Computed values

With HSE06, we obtain for orthorhombic Al2ErO6Y (space group Pmc2_1) (remark: 4f levels left out) a calculated energy band gap of 7.52 eV. Calculations on SrAl4O7 (space group C2/c) with an optimally tuned hybrid with spin-orbit coupling yield a calculated energy band gap of 7.50 eV. In experiments on SrAl4O7 (C2/c), the optical gap is 5.11 eV (powder, doped with 15% Dy3+, combustion synthesis, UV absorption). Calculations on tetragonal As2Ba2O2Zn3 (space group I4/mmm) with HSE06 yield a calculated energy band gap of 1.07 eV. Calculations on tetragonal Hf2InTc (space group P4/mmm) with r2SCAN yield a calculated energy band gap of 0.00 eV. With r2SCAN+rVV10, we obtain for CuPt-ordered AsGa2P a calculated energy band gap of 1.50 eV. In the lab, AsGa2P (alloy, F-43m) shows a band gap of 2.0 eV (300 K). Calculations on monoclinic AlGa3N4 (space group Pm) with HSE06 yield a calculated energy band gap of 3.76 eV. In experiments on Al0.25Ga0.75N (alloy, amorphous), the optical gap is 4.1 eV (film, from transmission cutoff near 300 nm, UV-visible transmission). Calculations on Mg3MoO6 (space group R-3) with r2SCAN yield a calculated energy band gap of 2.81 eV. With HSE06, we obtain for rhombohedral Ba3O8Sb2 (space group R-3m) a calculated energy band gap of 4.67 eV. Calculations on calcium-ferrite-type CaGa2O4 (space group Pnma) with HSE06 yield a calculated energy band gap of 5.08 eV. Calculations on B8 BeSe with HSE06 yield a calculated energy band gap of 1.07 eV. Experiment gives BeSe (F-43m) a band gap of 4.0 eV. Calculations on tetragonal AlF3 (space group P4/nmm) with GW (G0W0@r2SCAN) yield a calculated energy band gap of 13.30 eV. Experiment gives AlF3 (R-3c) a band gap of 11.0 eV (approximate value). With HSE06, we obtain for trigonal N2TiZn (space group P3m1) a calculated energy band gap of 2.15 eV. Calculations on monoclinic As2BaP (space group C2/m) with HSE06 yield a calculated energy band gap of 0.95 eV. Calculations on tetragonal Mg4SeTe3 (space group P-4m2) with HSE06 yield a calculated energy band gap of 3.06 eV. With HSE06 with spin-orbit coupling, we obtain for cubic Nb2O7Sr2 (space group Fd-3m) a calculated energy band gap of 2.23 eV. In the lab, Nb2O7Sr2 (layered perovskite, Cmc21) shows a band gap of 3.9 eV. With HSE06, we obtain for InNbO3 (space group R-3) a calculated energy band gap of 1.54 eV. Calculations on tetragonal BiSc4Te3 (space group I4/mmm) with r2SCAN+rVV10 yield a calculated energy band gap of 0.00 eV. Calculations on tetragonal CdS5Zn4 (space group I-4) with r2SCAN yield a calculated energy band gap of 2.38 eV. Measurements on CdS5Zn4 (alloy, F-43m) find a band gap of 3.25 eV (film, 190 nm, optical absorption). With HSE06, we obtain for Hf2La2O7 pyrochlore a calculated energy band gap of 5.98 eV. When Hf2La2O7 (Fd-3m) is measured, the band gap is 5.6 eV (film, photoconductivity). With an optimally tuned hybrid with spin-orbit coupling, we obtain for In2AlN3 (space group Cmc21) a calculated energy band gap of 2.25 eV. Calculations on zircon-type GdO4V with HSE06 yield a calculated energy band gap of 4.52 eV. With HSE06, we obtain for Be2Sn2AsP3 (space group C2) a calculated energy band gap of 1.48 eV. With HSEsol, we obtain for tetragonal AgAlTe2 (space group I-42d) a calculated energy band gap of 2.09 eV. In experiments on AgAlTe2 (I-42d), the band gap is 2.27 eV (chalcopyrite, direct). With DD-r2SCANH with spin-orbit coupling, we obtain for beta-NaFeO2-type CdGeN2 a calculated energy band gap of 2.56 eV.